Pt2Al3 (space group P-3m1), pressurized to 12 GPa / PBE / volume 15 Å^3/atom
PdPb2 (space group I4/mcm), at 0.5 GPa / PBEsol / volume 23 Å^3/atom; vs measured: PdPb2 (I4/mcm) at ambient pressure: volume 22.95 Å³/atom (diffraction)
AgHg2InSe4 (space group Cm) / PBE / volume 30 Å^3/atom
FeNiBi2 (space group Cmmm), uniaxially strained by -2.4% along [100] / PBEsol / volume 19 Å^3/atom